Calculations on LiZrNO (Pmmn) (on the lattice of LiTiNO) with HSE06 (remark: doubtful: a control may not isolate what it is meant to, or may not be quite as described) yield a computed band gap of 1.85 eV.
Calculations on H2P2ZrO6 (P-3m1) with DSH yield a computed band gap of 8.49 eV.
With r2SCAN, we obtain for LuAlSi2O7 (C2) a computed band gap of 5.56 eV.
With sX-LDA, we obtain for LuInSi2O7 (C2) a computed band gap of 5.18 eV.
Calculations on K4Ta3NbO12 (Im-3m) with PBEsol yield a computed band gap of 1.95 eV.
Calculations on RbCsPtC2 (P3m1) with GW (G0W0@r2SCAN) yield a computed band gap of 1.99 eV.
With SOGGA11, we obtain for GaAl7N4Sb4 (R3m) a computed band gap of 0.00 eV.
With r2SCAN+D3(BJ)+SOC, we obtain for Hg2ZnSeTe2 (Imm2) (-2.4% uniaxial strain along [100]) (remark: doubtful: so small a gap may close between the k-points) a computed band gap of 0.07 eV.
With BLYP, we obtain for MgZn4 (I4/m) (on the lattice of MgAl4) a computed band gap of 0.00 eV.
Experimentally, ScNaTe2 (R-3m) has a band gap of 1.2 eV (powder, optical absorption). Calculations on ScNaTe2 (P-3m1) with evGW@r2SCAN yield a computed band gap of 2.46 eV.
Calculations on SbO2At (Cmcm) (+2% biaxial strain in the (001) plane, other dimensions held) with HSE06+D3(BJ) yield a computed band gap of 0.00 eV.
With PBEsol+DMFT, we obtain for LaFeAl4Ge2 (R-3m) a computed band gap of 0.00 eV.